First-principles data

Crystal, Space group, System, Method, Remark, Result, observed
marcasite iron disulphide, No. 58, -1.6% strain applied along the [001] axis, DFT (PBE), without LO-TO splitting, top zone-centre optical mode 465 1/cm, unstrained FeS2 (Pnnm): highest zone-centre phonon = 455 cm⁻¹ (Raman scattering)
silicon dioxide, No. 46, -, HSE06@PBE, -, theoretical Eg 7.44 eV, SiO2 (amorphous): band gap = 8.9 eV (approximate)
HfVO4, Pc, at 4 GPa, CHGNet 0.3.0 (machine-learned potential), -, V/N 10.7 Å3/atom, -
SmCo4B, No. 191, -, DFT (PBE), -, a-axis lattice constant 5.065 Å; unit-cell parameter c 6.820 Å, "a = 5.078 Å (CeCo4B type, 298 K)"
YInGa2N4, No. 47, at p = 10 GPa, vdW-DF, -, V/N 12.1 Å3/atom, -
MnPdCo2Ni4, No. 25, -, DFT (PBEsol), -, ΔHf 0.03 eV atom⁻¹, -
ZrNbMo2N4, No. 10, -, DFT (PBE), -, DOS within ~0.2 eV of EF 0.322 states/eV per atom, -
Pt2S3Se, P3m1, on the lattice of Zr2S3Se, rVV10, -, theoretical Eg 0.52 eV, -